First-principles data

AlGa3N3As [Pm, #6], fixed Ga3AlN3P cell by WC -> calculated band gap 0.0 eV
Al2W4Nb5Ta [I4mm, #107] by PBEsol -> calculated band gap 0.0 eV
HfCo2Ge2 [I4/mmm, #139] by HSE06 -> calculated band gap 0.0 eV
C6H4S4 [P2_1/c, #14], at 1.5 GPa by HSE06+D3(BJ) -> calculated band gap 2.0 eV
Li8TeSe3O16 [P2, #3] by HSE06 -> calculated band gap 4.3 eV
BiFeO3 [P4mm], -1.2% uniaxial strain along [110] by HSE06 -> calculated band gap 3.0 eV
Cd4CuAg [C2/m, #12], fixed AgCuZn4 cell by HSE06 -> calculated band gap 0.0 eV
MnCo3Ni12 [P4/mmm] by HSE06 -> calculated band gap 0.0 eV
PbBaNCl [Pmm2, #25] by WC -> calculated band gap 0.0 eV
Cs4Mg2Cd2Sb3As [Fmm2], at 0.5 GPa by r2SCAN -> calculated band gap 0.6 eV
CTe14 [R-3m] by r2SCAN-L -> calculated band gap 1.0 eV
TiRu4Nb3 [I4/mmm, #139], fixed Nb3Ru4Cu cell by HSE06 -> calculated band gap 0.0 eV
TlScK2Cl6 [R3, #146] by HSE06 -> calculated band gap 4.9 eV
C4H4I2ZnN2 [Imma, #74] by optB88-vdW -> calculated band gap 1.6 eV
V2Ir3Zn [P4/mmm] by LDA -> calculated band gap 0.0 eV
Bi2Si3O9 [P63/m] by GW (G0W0 from HSE06) -> calculated band gap 6.1 eV
GaAl3Ru2 [C2, #5] by AM05 (remark: doubtful: the gap is so narrow that the bands may be crossed or inverted) -> calculated band gap 0.1 eV
LuBiC3N6 [R3], +2% biaxial strain in the (0001) plane, other dimensions held by HLE16 -> calculated band gap 3.5 eV
cadmium hafnate [R3, #146], R3 chemical order, 88% hetero-pairs by HSE06 -> calculated band gap 4.0 eV
C6H8I4Hg2N2 [P-1, #2] by rVV10 -> calculated band gap 1.9 eV
Al3ReZr3Si2 [P-62m, #189], uniaxial strain ε = +3% along [0001] by HSE06 -> calculated band gap 0.0 eV
GaInCl6 [C2, #5] by DD-r2SCANH -> calculated band gap 6.7 eV
hexagonal close-packed argon, at 1 GPa by HISS -> calculated band gap 11.3 eV [measured: Ar (fcc, Fm-3m) at ambient pressure: band gap = 14.2 eV]
La6As2SbBi3 [C2/m], +1% biaxial strain in the (010) plane by optB88-vdW -> calculated band gap 0.0 eV
gallium(II) sulfide [R-3m, #166], at 1 GPa by HSE06+D3 -> calculated band gap 2.4 eV [measured: GaS (3-layer polytype, R-3m): band gap = 2.55 eV (film, room-temperature photoluminescence)]
AlAuLa [C2/m, #12] by PBEsol -> calculated band gap 0.0 eV
AlB3N3P [P-6m2, #187] by r2SCANh -> calculated band gap 1.1 eV
NpO2 [Fm-3m] by PBEsol (remark: doubtful) -> calculated band gap 0.0 eV [measured: NpO2 (Fm-3m): band gap = 2.85 eV (film, 295 K, optical absorption)]
FrCs3H4O4 [P1], P1 order with 40% unlike pairs by PBEsol0 -> calculated band gap 5.6 eV
Te2Se [R3m, #160], (0001)-plane biaxial strain: +2.4%, cell clamped out of plane by GW (G0W0 from r2SCAN) -> calculated band gap 0.5 eV
AlInBaF6 [P312, #149] by HSE06 -> calculated band gap 5.0 eV
Hg8Te3Se5 [Cm, #8] by B3LYP -> calculated band gap 0.7 eV